[DFT (PBE)] B2 NiMn (Pm-3m), at 8 GPa: net magnetization = 2.15 Bohr magnetons per atom
[vdW-DF-cx] Cs₄ZnHgCl₈ (cesium zinc mercury chloride) (Pm): calculated E_gap = 3.13 eV
[PET-OMat-S (machine-learned potential)] ordered SnS₀.₅Se₀.₅ (R-3m), -1.5% biaxial strain in the (11-20) plane: volume = 25.9 Å³/atom
[DFT (PBEsol)] GaB₁₂C₂ (R-3m), -1.2% uniaxial strain along [0001]: mean transverse strain ε_trans = 0.106 %
[optB88-vdW] cubic LaTiO3 (Pm-3m), +2.4% biaxial strain in the (001) plane, other dimensions held: mean density of states in a window of roughly ±0.2 eV centred on EF = 0.469 states/eV per atom, ΔE vs. the undeformed cell = 17.30 meV atom⁻¹, average in-plane normal stress (+ tensile, − compressive) = 9.262 GPa
[DFT (PBE)] ordered NiSi₀.₂₅Ge₀.₇₅ (Pm), +2% biaxial strain in the (001) plane, other dimensions held: mean density of states in a window of roughly ±0.2 eV centred on EF = 0.323 states/eV per atom, ΔE vs. the undeformed cell = 10.39 meV atom⁻¹, average in-plane normal stress (+ tensile, − compressive) = 6.021 GPa
[DFT (r2SCAN)] ordered W₀.₅Mo₀.₅Co₃ (P-6m2), +1.6% biaxial strain in the (11-20) plane: net magnetization = 0.51 Bohr magnetons per atom
[DFT (r2SCAN)] marcasite FeS₂ (Pnnm), +1% biaxial strain in the (001) plane (remark: without LO-TO splitting): ω_max(Γ) = 443 1/cm; vs experiment: unstrained FeS2 (Pnnm): highest zone-centre phonon = 455 cm⁻¹ (Raman scattering)
[rev-vdW-DF2] trigonal GeSb₂Te₄: volume = 30.0 Å³/atom
[DFT (PBEsol)] intermetallic AgAuCu₃Al₅ (Cm), -3% biaxial strain in the (100) plane: mean density of states in a window of roughly ±0.2 eV centred on EF = 0.222 states/eV per atom
[SCAN] fluorite-type AuGa₂: volume = 18.1 Å³/atom; vs experiment: volume = 18.57 Å³/atom (diffraction)
[GFN1-xTB (tight binding)] ordered AlP₀.₂₅As₀.₇₅ (Pmm2), +1.5% biaxial strain in the (001) plane: ΔE vs. the undeformed cell = 2.431 meV atom⁻¹, average in-plane normal stress (+ tensile, − compressive) = 1.174 GPa